crystal & space group & system & method & result & experiment \\
\hline
Bi4SbO4I & C2/m & - & DFT-r2SCAN & ρ 9.028 g/cc; mean distance to the closest neighbouring atom 2.473 angstrom; lattice constant a 13.44 angstrom; b-axis length 3.981 angstrom; unit-cell parameter c 8.198 angstrom; β angle of the conventional unit cell 105.6 ° & - \\
HNiO$_2$ & Cmcm, no. 63 & - & DFT (LDA) & ρ 5.093 g/cc; mean distance to the closest neighbouring atom 1.539 angstrom; lattice constant a 2.780 angstrom; b-axis length 10.85 angstrom; unit-cell parameter c 3.965 angstrom; ⟨d⟩ from the Ni site to its 6 NNs 1.915 angstrom & HNiO2 (β): density = 4.6 g/cm³ \\
BiAu$_2$ & Fd$\bar{3}$m, no. 227 & - & DFT-PBE & ρ 15.21 g/cc; mean distance to the closest neighbouring atom 3.019 angstrom; lattice constant a 8.075 angstrom; ⟨d⟩ from the Bi site to its 16 NNs 3.385 angstrom & density = 15.46 g/cm³ (maldonite, directly measured), a = 7.958 Å (maldonite) \\
WMoS4 & P-6m2 & - & PBE+D3(BJ) & ρ 6.517 g/cc; mean distance to the closest neighbouring atom 2.403 angstrom; lattice constant a 3.151 angstrom; unit-cell parameter c 12.09 angstrom; ⟨d⟩ from the W site to its 6 NNs 2.407 angstrom & - \\
ThCr2Si2-type Co$_2$BaAs$_2$ & - & - & DFT-PBE & ρ 6.720 g/cc; mean distance to the closest neighbouring atom 2.552 angstrom; lattice constant a 3.986 angstrom; unit-cell parameter c 12.60 angstrom; ⟨d⟩ from the Co site to its 4 NNs 2.336 angstrom & a = 3.954, c = 12.641 Å (ThCr2Si2-type body-centered tetragonal, 300 K, powder XRD) \\
WZn$_3$N$_4$ & Pmc2$_1$, no. 26 & - & DFT-PBEsol & ρ 7.271 g/cc; mean distance to the closest neighbouring atom 1.883 angstrom; lattice constant a 6.570 angstrom; b-axis length 5.634 angstrom; unit-cell parameter c 5.380 angstrom & - \\
CdAl2O4 & Imma & - & DFT-PBEsol & ρ 5.147 g/cc; mean distance to the closest neighbouring atom 1.889 angstrom; lattice constant a 5.791 angstrom; b-axis length 6.058 angstrom; unit-cell parameter c 8.475 angstrom; minimum nearest-neighbour distance for Cd 2.213 angstrom & - \\
CSiO4 & C2 & - & DFT-PBE & ρ 2.618 g/cc; mean distance to the closest neighbouring atom 1.446 angstrom; lattice constant a 4.465 angstrom; b-axis length 7.973 angstrom; unit-cell parameter c 7.434 angstrom; β angle of the conventional unit cell 93.47 ° & - \\
SnPbCSe & P3m1, no. 156 & - & rev-vdW-DF2 & ρ 6.881 g/cc; mean distance to the closest neighbouring atom 2.478 angstrom; lattice constant a 3.703 angstrom; unit-cell parameter c 8.470 angstrom; ⟨d⟩ from the Se site to its 4 NNs 2.833 angstrom & - \\
Au$_3$Se$_2$ & P$\bar{4}$2$_1$m, no. 113 & - & DFT-r2SCAN & ρ 11.05 g/cc; mean distance to the closest neighbouring atom 2.591 angstrom; lattice constant a 6.824 angstrom; unit-cell parameter c 4.832 angstrom; mean radius of the first coordination shell around the gold site 2.782 angstrom & - \\
rock-salt CdTe & - & -3% biaxial strain in the (001) plane & DFT-r2SCAN & ρ 7.321 g/cc; mean distance to the closest neighbouring atom 2.951 angstrom; min. Te–1NN distance 2.951 angstrom; distance from Te to its farthest first-shell neighbor 3.126 angstrom; out-of-plane strain ε$_⊥$ for the (001) orientation 2.748 % & unstrained CdTe (F-43m): density = 5.8 g/cm³ (approximate, rounded value) \\
MgTe3 & P-421m & - & DFT-PBEsol & ρ 5.158 g/cc; mean distance to the closest neighbouring atom 2.857 angstrom; lattice constant a 7.773 angstrom; unit-cell parameter c 4.339 angstrom; ⟨d⟩ from the Mg site to its 14 NNs 3.943 angstrom & - \\
Ga$_2$Tl$_2$Se$_3$Te & P3m1, no. 156 & - & PBE+D3(BJ) & ρ 6.665 g/cc; mean distance to the closest neighbouring atom 2.631 angstrom; lattice constant a 4.015 angstrom; unit-cell parameter c 16.29 angstrom; ⟨d⟩ from the Tl site to its 4 NNs 2.753 angstrom & - \\
PdRuSi & P-62m & - & DFT-PBE & ρ 9.187 g/cc; mean distance to the closest neighbouring atom 2.425 angstrom; lattice constant a 6.289 angstrom; unit-cell parameter c 3.729 angstrom; ⟨d⟩ from the Ru site to its 4 NNs 2.420 angstrom & - \\
TiZrCa$_2$O$_6$ & Pmm2, no. 25 & - & DFT-PBE & ρ 3.787 g/cc; mean distance to the closest neighbouring atom 2.002 angstrom; lattice constant a 3.891 angstrom; b-axis length 7.736 angstrom; unit-cell parameter c 4.592 angstrom; ⟨d⟩ from the Ca site to its 12 NNs 2.857 angstrom & - \\
ScSb3Se3Te3 & R3m & - & PBE+D3(BJ) & ρ 6.106 g/cc; mean distance to the closest neighbouring atom 2.877 angstrom; lattice constant a 4.097 angstrom; unit-cell parameter c 57.80 angstrom; ⟨d⟩ from the Sc site to its 6 NNs 2.912 angstrom & - \\
SnHg$_2$CaO$_5$ & P3m1, no. 156 & - & r²SCAN+D3(BJ) & ρ 8.967 g/cc; mean distance to the closest neighbouring atom 2.304 angstrom; lattice constant a 3.433 angstrom; unit-cell parameter c 11.61 angstrom; ⟨d⟩ from the Ca site to its 6 NNs 2.394 angstrom & - \\
CuMgPI & P4/mmm, no. 123 & - & DFT-PBE & ρ 4.861 g/cc; mean distance to the closest neighbouring atom 2.740 angstrom; lattice constant a 3.876 angstrom; unit-cell parameter c 5.589 angstrom; ⟨d⟩ from the I site to its 6 NNs 2.758 angstrom & - \\
HfC & P3m1 & - & rVV10 & ρ 10.75 g/cc; mean distance to the closest neighbouring atom 2.066 angstrom; lattice constant a 3.252 angstrom; unit-cell parameter c 9.641 angstrom; mean radius of the first coordination shell around the hafnium site 2.166 angstrom & HfC (rocksalt, Fm-3m): density = 12.3 g/cm³ (298 K) \\
Zr$_2$MoN$_3$ & P$\bar{3}$m1, no. 164 & - & DFT (LDA) & ρ 8.140 g/cc; mean distance to the closest neighbouring atom 2.204 angstrom; lattice constant a 3.163 angstrom; unit-cell parameter c 7.544 angstrom; ⟨d⟩ from the Mo site to its 6 NNs 2.174 angstrom & - \\
NaInClI & P4/mmm & - & DFT-PBEsol & ρ 3.778 g/cc; mean distance to the closest neighbouring atom 3.089 angstrom; lattice constant a 4.621 angstrom; unit-cell parameter c 6.178 angstrom; ⟨d⟩ from the In site to its 6 NNs 3.208 angstrom & - \\
NbNaO$_2$ & R$\bar{3}$m, no. 166 & - & DFT-PBE & ρ 5.498 g/cc; mean distance to the closest neighbouring atom 2.216 angstrom; lattice constant a 2.956 angstrom; unit-cell parameter c 17.71 angstrom; minimum nearest-neighbour distance for Nb 2.174 angstrom & - \\
MoZrN$_2$ & Pmm2, no. 25 & - & DFT-PBEsol & ρ 8.244 g/cc; mean distance to the closest neighbouring atom 2.195 angstrom; lattice constant a 2.858 angstrom; b-axis length 2.956 angstrom; unit-cell parameter c 5.131 angstrom; ⟨d⟩ from the Zr site to its 6 NNs 2.262 angstrom & - \\
W$_3$VGe$_4$Si$_4$ & Imm2, no. 44 & - & DFT-PBE & ρ 9.697 g/cc; mean distance to the closest neighbouring atom 2.625 angstrom; lattice constant a 4.619 angstrom; b-axis length 9.240 angstrom; unit-cell parameter c 8.068 angstrom; ⟨d⟩ from the W site to its 10 NNs 2.679 angstrom & - \\
TaLaBa$_2$O$_6$ & R$\bar{3}$, no. 148 & - & DFT-PBEsol & ρ 7.175 g/cc; mean distance to the closest neighbouring atom 2.179 angstrom; lattice constant a 6.137 angstrom; unit-cell parameter c 14.70 angstrom; ⟨d⟩ from the La site to its 6 NNs 2.373 angstrom & - \\
PtTiS$_2$Se$_2$ & Pm, no. 6 & - & PBE+D3(BJ) & ρ 6.628 g/cc; mean distance to the closest neighbouring atom 2.405 angstrom; lattice constant a 5.642 angstrom; b-axis length 3.538 angstrom; unit-cell parameter c 5.837 angstrom; β angle of the conventional unit cell 91.13 ° & - \\
zinc-blende GaAs & F$\bar{4}$3m, no. 216 & +1.5% uniaxial strain along [110] & DFT-PBE & ρ 5.018 g/cc; mean distance to the closest neighbouring atom 2.489 angstrom; min. As–1NN distance 2.489 angstrom; distance from As to its farthest first-shell neighbor 2.503 angstrom; average strain perpendicular to the loading direction -0.319 % & unstrained GaAs (zincblende, F-43m): density = 5.32 g/cm³ (300 K) \\
In$_3$O$_4$Br & P4/mmm, no. 123 & - & DFT-PBEsol & ρ 6.420 g/cc; mean distance to the closest neighbouring atom 2.290 angstrom; lattice constant a 3.847 angstrom; unit-cell parameter c 8.533 angstrom; ⟨d⟩ from the Br site to its 22 NNs 3.628 angstrom & - \\
HgSrBaAs$_2$ & P3m1, no. 156 & - & DFT-PBEsol & ρ 6.375 g/cc; mean distance to the closest neighbouring atom 2.987 angstrom; lattice constant a 4.608 angstrom; unit-cell parameter c 8.151 angstrom; ⟨d⟩ from the Hg site to its 3 NNs 2.745 angstrom & - \\
TiV$_2$HfSi$_4$ & R3m, no. 160 & - & DFT-r2SCAN & ρ 6.093 g/cc; mean distance to the closest neighbouring atom 2.499 angstrom; lattice constant a 4.027 angstrom; unit-cell parameter c 25.65 angstrom; ⟨d⟩ from the V site to its 6 NNs 2.469 angstrom & - \\
AlV & P$\bar{6}$m2, no. 187 & - & DFT-PBEsol & ρ 4.553 g/cc; mean distance to the closest neighbouring atom 2.700 angstrom; lattice constant a 2.738 angstrom; unit-cell parameter c 4.378 angstrom; ⟨d⟩ from the V site to its 12 NNs 2.719 angstrom & - \\
Ni$_6$PtMn & Fm$\bar{3}$m, no. 225 & +0.75% uniaxial strain along [001] & DFT-PBEsol & ρ 11.03 g/cc; mean distance to the closest neighbouring atom 2.512 angstrom; min. Ni–1NN distance 2.512 angstrom; distance from Ni to its farthest first-shell neighbor 2.525 angstrom; average strain perpendicular to the loading direction -0.272 % & - \\